When NaAg3S2 in Fd-3m is calculated with DFT-LDA (remark: without LO-TO splitting), the highest zone-center phonon is 310 cm-1.
We ran SevenNet-0 (machine-learned potential) on InCu3O2 in Cmce (remark: without LO-TO splitting) and found that its highest zone-center phonon is 634 cm-1.
When ZrNbN$_2$ in P$\bar{6}$m2, no. 187 (biaxial ε$_∥$ = +1.5%, (0001) plane) is calculated with SevenNet-l3i5 (machine-learned potential) (remark: without LO-TO splitting), the highest zone-center phonon is 687 cm-1.
We ran DFT (PBEsol) on Zn$_4$S$_2$SeTe in Pmm2, no. 25 (biaxial ε$_∥$ = -1%, (010) plane) (remark: without LO-TO splitting) and found that its highest zone-center phonon is 305 cm-1.
We ran MACE-MPA-0 (machine-learned potential) on Lu$_2$InGaO$_6$ in P$\bar{6}$m2, no. 187 (remark: without LO-TO splitting) and found that its highest zone-center phonon is 661 cm-1.
We ran DFT (PBEsol) on LiSAF (LiSrAlF$_6$) in P312, no. 149 (remark: without LO-TO splitting) and found that its highest zone-center phonon is 582 cm-1.
We ran revPBE+D3 on Na3As-type rubidium antimonide (uniaxial [1$\bar{1}$00] strain of -1.5%) (remark: without LO-TO splitting) and found that its highest zone-center phonon is 90 cm-1.
When MoRu$_2$Al in Fm$\bar{3}$m, no. 225 is calculated with PET-OMat-S (machine-learned potential) (remark: without LO-TO splitting), the highest zone-center phonon is 300 cm-1.
In the lab, unstrained ZrO2 (monoclinic, P21/c) shows a highest zone-centre phonon of 753 cm⁻¹ (powder, Raman spectroscopy). When zirconium dioxide (ZrO$_2$) in Fm$\bar{3}$m, no. 225 (lattice fixed to that of CeO$_2$) is calculated with revPBE (remark: without LO-TO splitting), the highest zone-center phonon is 391 cm-1.
We ran SevenNet-0 (machine-learned potential) on MnPtAl4 in I4/mmm (remark: without LO-TO splitting) and found that its highest zone-center phonon is 324 cm-1.
When BaSr$_2$O$_3$ in P$\bar{3}$m1, no. 164 is calculated with SevenNet-l3i5 (machine-learned potential) (remark: without LO-TO splitting), the highest zone-center phonon is 397 cm-1.
We ran DFT (PBEsol) on a 2D sheet of molybdenum diselenide (MoSe$_2$) (uniaxial strain of +1% parallel to the shortest primitive vector, no Poisson relaxation) (remark: without LO-TO splitting) and found that its highest zone-center phonon is 354 cm-1.
We ran DFT (PBEsol) on TiSi$_2$O$_6$ in C222, no. 21 (remark: without LO-TO splitting) and found that its highest zone-center phonon is 1149 cm-1.
When La$_3$ScO$_6$ in R3, no. 146 is calculated with SevenNet-l3i5 (machine-learned potential) (remark: without LO-TO splitting), the highest zone-center phonon is 552 cm-1.
When GaAlAsSb in R3m, no. 160 (under 3 GPa) is calculated with PET-MAD-S 1.6 (machine-learned potential) (remark: without LO-TO splitting), the highest zone-center phonon is 344 cm-1.
In the lab, unstrained Sb2SeTe2 (rhombohedral tetradymite-type, R-3m) shows a highest zone-centre phonon of 168 cm⁻¹ (300 K, polarised micro-Raman). We ran PBE+D3(BJ) on tetradymite-type Sb$_2$SeTe$_2$ in R$\bar{3}$m, no. 166 (uniaxial [0001] strain of +3.6%, laterally clamped) (remark: without LO-TO splitting) and found that its highest zone-center phonon is 180 cm-1.